Crystal  Space group  Case  Theory  Remark  Result  experimental value
Ni3Si  Pm-3m  +2% biaxial strain in the (001) plane, other dimensions held  DFT (PBEsol)  -  calculated energy band gap 0.0 eV  unstrained Ni3Si (Pm-3m): band gap 0 eV (metallic, no gap)
orthorhombic HfZrTa₂W₂  Pmma  -  DFT-LDA  -  ρ_calc 15.13 g/cc; mean NN distance 2.812 Å; cell length a 5.466 Å; b-axis length 5.287 Å; c-axis lattice parameter 7.592 Å; average Ta-site bond length (6 nearest neighbors) 2.702 Å  -
orthorhombic Ba₂SrTi₃O₉  Cmmm  -1.2% uniaxial strain along [010]  DFT (PBE)  -  longest Ba–X distance (X = first-shell neighbor) 2.846 Å; mean lateral strain ε_lat 0.283 %  -
rhombohedral RbZn₂BO₃F₂  R32  -  HSE06@PBE  -  calculated energy band gap 5.5 eV  -
rhombohedral Mn₂STe  R3m  +1.5% shear strain between [0001] and [11-20]  revTPSS  -  density of electronic states g(E) within roughly 0.2 eV on either side of the Fermi level 0.362 states/eV per atom; Fermi-surface average of vF 1.902 10⁵ m/s; spin polarization around the Fermi energy -45.50 %; largest local magnetic moment (spin contribution) 4.369 Bohr magnetons  -
hexagonal La₄P₂S₃  P-6m2  -  MACE-MPA-0 (machine-learned potential)  -  volume 29 Å3/atom  -
rhombohedral ZnSnAs₂ (zinc tin arsenide)  R3m  -  PBE+D3(BJ)  -  enthalpy of formation -0.1 eV/atom  ZnSnAs2 (I-42d): formation enthalpy -58.6 kJ/mol
hcp elemental silver  -  +3% biaxial strain in the (0001) plane  PBE+D3(BJ)  -  density of electronic states g(E) within roughly 0.2 eV on either side of the Fermi level 0.286 states/eV per atom; Fermi-surface average of vF 13.09 10⁵ m/s; average in-plane stress (σxx + σyy)/2 (tensile > 0) 5.010 GPa  -
tetragonal LaOBiS₂  P4/nmm  +0.75% uniaxial strain along [110]  r²SCAN+rVV10  -  calculated energy band gap 1.1 eV  unstrained LaOBiS2 (layered BiS2-type, P4/nmm): band gap 1.1 eV (ceramic, 300 K, ultraviolet photoemission)
trigonal Ga₈Se₇S  P3m1  +1% biaxial strain in the (0001) plane  PBE+D3(BJ)  -  strain along the (0001) plane normal -0.647 %  -
orthorhombic Mn₂Fe₂N  Cmmm  -  PET-OMat-S (machine-learned potential)  -  wavenumber of the lowest-lying optical phonon at the Brillouin zone centre (negative if imaginary) 75.27 1/cm  -
Hf3TaC4  P4/mmm  -  DFT (PBEsol)  without LO-TO splitting  top zone-centre optical mode 666 1/cm  -
trigonal HfTiVN₃  P3m1  -  PET-OMAD-S (machine-learned potential)  -  modulus of rigidity (Hill average) 140.7 GPa; E_Hill 357.6 GPa; C11 427.3 GPa; C12 146.1 GPa; C13 199.1 GPa; C33 397.2 GPa  -
trigonal TiPbCSn  P3m1  -  DFT (PBE)  -  volume 21 Å3/atom  -
tetragonal Sr₃Ti₂SnO₉  P4/mmm  +3% biaxial strain in the (001) plane  DFT (PBE)  -  CBM effective mass 0.70 m₀  -
hexagonal TiSiC₂  P6₃mc  -  r2SCAN meta-GGA  -  orientationally averaged effective hole mass (harmonic average) 0.821 m₀  -
trigonal In₄GaAlAs₆  P3m1  +2.4% biaxial strain in the (0001) plane  HSE06 hybrid DFT  -  calculated energy band gap 0.6 eV  -
tetragonal NaScMn₂O₆  I-42m  -  r2SCAN meta-GGA  not the ground state  calculated energy band gap 0.2 eV  -
monoclinic TaW₂Mo₃  Pm  +0.75% uniaxial strain along [100]  DFT (PBEsol)  -  density of electronic states g(E) within roughly 0.2 eV on either side of the Fermi level 0.449 states/eV per atom; strain-induced change in total energy 0.768 meV atom⁻¹; tension-positive uniaxial stress 2.169 GPa  -
cubic LiMgAuSn  F-43m  -  MACE-MPA-0 (machine-learned potential)  -  bulk modulus 61 GPa  -
alpha-magnesium bismuthide  P-3m1  -  PET-OMAD-S (machine-learned potential)  -  volume 28 Å3/atom  -
cubic CsKPdF₆  F-43m  -  HSEsol  -  calculated energy band gap 4.4 eV  -
hexagonal Na₂Li₆MnO₆  P6₃cm  -  PBE+U  -  cell length a 5.965 Å; c-axis lattice parameter 10.72 Å  -
cubic CaF₂ (calcium fluoride)  Fm-3m  -  PET-OMAD-S (machine-learned potential)  -  polycrystalline P-wave velocity 6.570 km s⁻¹; polycrystalline shear wave velocity 3.651 km s⁻¹; Debye temperature ΘD from the average sound velocity 511.4 K  longitudinal speed of sound 6.667 km/s (fluorite, 298 K, Hill average of single-crystal constants, pulse ultrasonic), transverse speed of sound 3.62 km/s (fluorite, isotropic polycrystalline average), Debye temperature 474 K (representative value)